Simulation summary

r2SCAN+D3 predicts that BaHfSe3 (Pnma, orthorhombic) has a theoretical bandgap energy of 0.71 eV.
r2SCAN+rVV10 predicts that KYTe2 (P63/mmc) has a theoretical bandgap energy of 1.61 eV.
GW (G₀W₀@r2SCAN) predicts that SnP2S6 (R3) has a theoretical bandgap energy of 2.43 eV. When it is measured, the band gap is 2.3 eV (layered rhombohedral R3, single crystal, UV-Vis-NIR transmission).
r2SCAN+U gives CoCrO3 (R3c, rhombohedral) a theoretical bandgap energy of 1.53 eV.
r2SCAN+rVV10 predicts that MgS (P63/mmc) has a theoretical bandgap energy of 3.60 eV.
r2SCAN+D3 gives PH2Cl3 (R-3, rhombohedral) a theoretical bandgap energy of 2.51 eV.
HSE06 hybrid DFT predicts that CsCeAuSe3 (Cmcm, orthorhombic) has a theoretical bandgap energy of 1.37 eV.
r2SCAN meta-GGA predicts that LiCo6SbN2 (Fm-3m, cubic) has a theoretical bandgap energy of 0.00 eV.
r2SCAN+U predicts that BiNiReO6 (P-1, triclinic) has a theoretical bandgap energy of 2.47 eV.
HSE06 hybrid DFT predicts that Fe3Cr7O16 (P1, triclinic) has a theoretical bandgap energy of 1.25 eV.
DFT (PBE) predicts that K2PtP2 (Cmcm, orthorhombic) has a theoretical bandgap energy of 1.27 eV.
r2SCAN+U predicts that manganese fluosilicate (P21/c, monoclinic) has a theoretical bandgap energy of 5.66 eV.
r2SCAN meta-GGA predicts that HgPtF4 (I4/mcm, tetragonal) has a theoretical bandgap energy of 0.48 eV.
HSE06 hybrid DFT gives LiCrO4 (Cmcm, orthorhombic) a theoretical bandgap energy of 1.90 eV.
DD-RSH-CAM with spin-orbit coupling predicts that K2BaSrAs2 (Pmn21, orthorhombic) has a theoretical bandgap energy of 2.11 eV.
HSE06 hybrid DFT gives Ba2TiReO6 (Fm-3m, cubic) a theoretical bandgap energy of 1.81 eV.